DFT results

- ordered Cs0.5K0.5ClF (I4mm): HSE06 theoretical band gap 4.54 eV
- NaPt2S3 (R-3m): r2SCAN+rVV10 theoretical band gap 1.15 eV
- Y4SiSb2Br (I4/mmm): linear response in PBEsol electron-phonon coupling λ 0.23
- BiSeI (bismuth selenide iodide) (Pmmn): r2SCAN, of the electrons alone, at long wavelengths birefringence 2.072, refractive index 3.582
- CsGaS3 (Cc), temperature: 300: Boltzmann equation in PET-MAD, on a structure that the potential relaxed and DFT didn't mean lattice thermal conductivity at 300 K by the Boltzmann equation in a learned potential 0.38 W/(m K), lattice thermal conductivity in its best direction at 300 K by the Boltzmann equation in a learned potential 0.59 W/(m K), lattice thermal conductivity in its worst direction at 300 K by the Boltzmann equation in a learned potential 0.25 W/(m K), ratio of the best direction's lattice thermal conductivity to the worst's at 300 K by the Boltzmann equation in a learned potential 2.38, mean lattice thermal conductivity with one isotope of each element at 300 K by the Boltzmann equation in a learned potential 0.38 W/(m K), mean width of the phonons, as a share of their frequency, at 300 K by the Boltzmann equation in a learned potential 7.1 %
- rhombohedral sodium hexafluoroarsenate(V), gap: own, wavelength: 589, thickness: 500: r2SCAN theoretical height of the onset of absorption above the band gap 0.49 eV, theoretical Kane energy of the transition across the least direct gap 0.00 eV, spread of the onset of absorption between polarisations 0.06 eV, absorption coefficient at 589 nm 0.00 per μm, limiting solar efficiency of a film 500 nm thick 0.0 %, refractive index at 589 nm 1.41
- LiHg2In (Fm-3m): LDA formation energy -0.27 eV per atom
- Ba(BF4)2 (barium tetrafluoroborate) (C2/m): r2SCAN magnetic moment 0.00 μB per atom
- β-LZC (C2/m): HSE06 theoretical least direct gap 4.87 eV
- Lu2MgRh (Fm-3m): r2SCAN+rVV10 mean absorption of a small sphere in water from 700 to 1350 nm 11.4 μm² per μm³, mean absorption of a small sphere in water from 400 to 700 nm 17.3 μm² per μm³
- SrB4O7 (strontium tetraborate) (Pmn21): r2SCAN volume 8.4 Å³ per atom; vs experimental value: volume 8.37 Å³/atom (diffraction)
- Na4LiMg2AlF12 (P21): r2SCAN magnetic moment 0.00 μB per atom
- Rb2AuRhF6 (Fm-3m): the Bethe-Salpeter equation (on r2SCAN's bands) binding energy of the lowest singlet exciton by the Bethe-Salpeter equation 1.187 eV, height of the lowest singlet exciton above the lowest triplet 495.2 meV
- CsHg2F3 (P-6m2): r2SCAN+rVV10 magnetic moment 0.00 μB per atom
- spinel Y2CdSe4 (Fd-3m): r2SCAN+rVV10 (remark: without LO-TO splitting) highest zone-center phonon 238 cm⁻¹
- SrZnH (Pnma): r2SCAN+rVV10, for the best-conducting or the mean polarisation (remark: above a zero of ε1 at 2.43 eV that is too damped to count) energy of the lowest plasmon for the best-conducting or the mean polarisation 9.20 eV
- Cd2Ta2O6Se (Fd-3m): HSE06, on the structure from r2SCAN electronic permittivity in HSE06 5.12
- SrPd2As2 (I4/mmm): r2SCAN+rVV10 field gradient Vzz at As 13.82 10²¹ V/m², asymmetry η of the gradient at As 0.00, quadrupole resonance frequency of ⁷⁵As 52.0 MHz, quadrupole coupling of ⁷⁵As 104.0 MHz
- W4Tc (I4/m): PBE formation energy 0.04 eV per atom
- TlSbS2 (thallium antimony disulfide) (C2/c): r2SCAN hole mass in the heaviest direction 1.17 mₑ, density-of-states mass of the holes 1.14 mₑ, holes' distance to the next band at their edge 0.15 eV, holes' least distance to the next band, among the states near their edge 0.00 eV, greatest mass of either carrier in any direction 1.17 mₑ
- CuCrS2 (copper chromium disulfide) (R3m): r2SCAN magnetic moment 0.00 μB per atom
- CuZnAl (P-3m1): r2SCAN share of sunlight that a flat surface absorbs 19 %, plasmonic quality −ε1/ε2 at 250 nm 0.91, reflectance at 250 nm 59 %, transmittance of daylight through a film 10 nm thick 11 %, contrast of the reflectance between polarisations at 250 nm 3 points, ratio of the second-greatest to the greatest of the three principal plasma energies 1
- CdIn2S4 (Fd-3m), temperature: 300: Boltzmann equation in PET-MAD, on a structure that the potential relaxed and DFT didn't share of the lattice thermal conductivity that is tunnelling between modes at 300 K by the Boltzmann equation in a learned potential 8 %, share of the heat-carrying phonons' scattering that is by four-phonon collisions at 300 K by the Boltzmann equation in a learned potential 9 %, free path beyond which half of the heat is carried at 300 K by the Boltzmann equation in a learned potential 97.5 nm
- Hf2NbIn (P4/mmm): r2SCAN+rVV10 formation energy -0.19 eV per atom
- K2SiSb2 (Ibam): r2SCAN+rVV10 density 3.28 g/cm³, energy above competing phases 59 meV/atom, cohesive energy 2.85 eV/atom
- In2HfBr6 (P-3): r2SCAN+rVV10 with independent particles and HSE06's gap, where absorption reaches 1 per μm (remark: by direct transitions alone, 0.39 eV above the indirect gap) photon energy at which absorption reaches 1 per μm 3.48 eV
- Zr2Al (I4/mcm): r2SCAN spread of the superconducting gap over the Fermi surface in r2SCAN 51 %, coherence length without defects in r2SCAN 192 nm, London penetration depth without defects in r2SCAN 65 nm, product of λ and the phonons' mean square energy in r2SCAN 184 meV², logarithmic mean energy of the phonons that couple 14.9 meV
- K2Zn2AlAs3 (P63mc): r2SCAN theoretical band gap 0.82 eV
- cubic perovskite barium metasilicate (Pm-3m): r2SCAN+rVV10 theoretical band gap 2.36 eV
- Cs2Zn(N3)4 (Pca21): r2SCAN formation energy 0.05 eV per atom
- YSb2O4I (P4/mmm): r2SCAN density 6.25 g/cm³, cohesive energy 4.76 eV/atom
- TiV2Re (Fm-3m): r2SCAN formation energy -0.25 eV per atom